DFT results

We ran r²SCAN on TaRh2 (No. 63) ((010)-plane biaxial strain: -3.6%) (remark: without LO-TO splitting) and found that its highest zone-center phonon frequency is 251 cm⁻¹. We ran PBEsol on Pb2Ge3C (No. 8) (at 6 gigapascals) (remark: without LO-TO splitting) and found that its highest zone-center phonon frequency is 651 cm⁻¹. When Mg3CdO4 (P4/nmm) is calculated with SevenNet-0 (machine-learned potential) (remark: without LO-TO splitting), the highest zone-center phonon frequency is 597 cm⁻¹. When Pd4AuIn (C2/m) (at 3 GPa) is calculated with PBEsol (remark: without LO-TO splitting), the highest zone-center phonon frequency is 211 cm⁻¹. When MgPbSSe (P4/mmm) is calculated with HSE06 (remark: without LO-TO splitting), the highest zone-center phonon frequency is 183 cm⁻¹. When Si7C (No. 6) is calculated with GFN1-xTB (tight binding) (remark: without LO-TO splitting), the highest zone-center phonon frequency is 561 cm⁻¹. We ran PBEsol on CuGaO2 (copper(I) gallium oxide) (No. 122) (remark: without LO-TO splitting) and found that its highest zone-center phonon frequency is 645 cm⁻¹. Experiment gives CuGaO2 (rhombohedral delafossite, R-3m) a highest zone-centre phonon of 729 cm⁻¹ (Raman spectroscopy). When Ca2Ta2O7 (C2/m) is calculated with r²SCAN (remark: without LO-TO splitting), the highest zone-center phonon frequency is 906 cm⁻¹. When Cd4MgZnSe5Te (No. 8) is calculated with PET-OMat-S (machine-learned potential) (remark: without LO-TO splitting), the highest zone-center phonon frequency is 279 cm⁻¹. We ran LDA on delta′-NbN (P63/mmc) (-1.6% uniaxial strain along [0001]) (remark: without LO-TO splitting) and found that its highest zone-center phonon frequency is 697 cm⁻¹. We ran EAM (force field) on Co2FeAl (Fm-3m) (+0.75% uniaxial strain along [111]) (remark: without LO-TO splitting) and found that its highest zone-center phonon frequency is 341 cm⁻¹. When Rb2SeCl4IBr (No. 107) (sheared by +2.25% between the [100] and [001] axes) is calculated with PBEsol (remark: without LO-TO splitting), the highest zone-center phonon frequency is 264 cm⁻¹.